Computed values

Si2GeP4 in P21/m, monoclinic by DFT (PBE) → cell volume per atom 22.5 Å³ per atom
ordered Na0.5Li0.5MnO2 in Pmm2, orthorhombic by DFT (PBEsol) → cell volume per atom 10.1 Å³ per atom
SnZnO2 in Pm, at 8 GPa by PET-OMat-S+D3(BJ) (machine-learned potential) → cell volume per atom 13.3 Å³ per atom
GaAlNP in Cm, monoclinic, ε_biax = -1% in the (010) plane by DFT (PBE) → cell volume per atom 15.3 Å³ per atom
MoP in P-6m2, hexagonal, ε_biax = -2.25% in the (0001) plane by CHGNet 0.3.0 (machine-learned potential) → cell volume per atom 14.3 Å³ per atom [observed: unstrained MoP (P-6m2): volume 14.35 Å³/atom (diffraction)]
FeAg3 in Pmm2 by DFT (PBEsol) → cell volume per atom 15.6 Å³ per atom
Se5S in P1, triclinic, ε_[001] = +2%, uniaxial by DFT-LDA → cell volume per atom 22.9 Å³ per atom
Co5Pd3 in C2/m, monoclinic, ε_[010] = -1.5%, uniaxial by DFT (PBEsol) → cell volume per atom 12.1 Å³ per atom
zinc-blende TaC by DFT (PBEsol) → cell volume per atom 13.8 Å³ per atom [observed: TaC (Fm-3m): volume 11.04 Å³/atom (diffraction)]
Pb3Si5 in Pmm2, +0.5% uniaxial strain along [100] by MACE-MPA-0 (machine-learned potential) → cell volume per atom 27.5 Å³ per atom
β-quartz SiO2, ε_biax = +2% in the (0001) plane by Tersoff (force field) → cell volume per atom 14.5 Å³ per atom [observed: unstrained SiO2 (P6222): volume 13.23 Å³/atom (diffraction)]
LaHg2 in P6/mmm, hexagonal by DFT (PBE) → cell volume per atom 27.3 Å³ per atom [observed: volume 25.83 Å³/atom (diffraction)]